First-principles data

- low quartz (SiO2): r²SCAN+D4 mean electron mass 0.49 electron masses [experimental value: SiO2 (amorphous): electron mass 0.5 m_e (film, tunnelling effective mass, thermally grown thin oxide, Fowler-Nordheim tunnelling)]
- VO2 (P42/mnm, no. 136), lattice fixed to that of SnO2: PET-OMat-S (machine-learned potential) lowest optical phonon at the zone centre (negative if imaginary) -279.3 cm⁻¹
- NaSbP2 (Fd-3m): SevenNet-l3i5 (machine-learned potential) volume 41.0 Å³ per atom
- WMoO6 (Imma), +3% biaxial strain in the (001) plane: PET-MAD-S 1.6 (machine-learned potential) energy relative to the unstrained cell 28.88 meV/atom, mean in-plane stress, positive in tension 10.95 GPa
- perovskite LuCrO3, pressure: 9 GPa: PBE+U (remark: not the ground state) largest spin moment on one atom 2.804 μB [experimental value: LuCrO3 (Pnma): ordered moment 2.76 μB (for Cr, at 1.5 K, by neutron diffraction, on a powder)]
- LuRu3Si2 (P6/mmm, no. 191): DFT-PBEsol volume 15.5 Å³ per atom
- ZrTi2N3 (I4/mmm), -1% biaxial strain in the (001) plane: DFT-PBEsol lattice constant a 3.047 Å, lattice constant c 13.06 Å, density 6.271 g/cm³, mean distance to the nearest neighbour 2.084 Å, shortest distance from Zr to its first shell of neighbours 2.155 Å, longest distance from Zr to its first shell of neighbours 2.220 Å
- α-GeS, under biaxial strain of -1% in the (100) plane: DFT (LDA) hole mass (harmonic mean over directions) 0.443 m_e [experimental value: unstrained GeS (orthorhombic layered, Pnma): hole mass 2.44 m_e (along c, 77 K, ARPES)]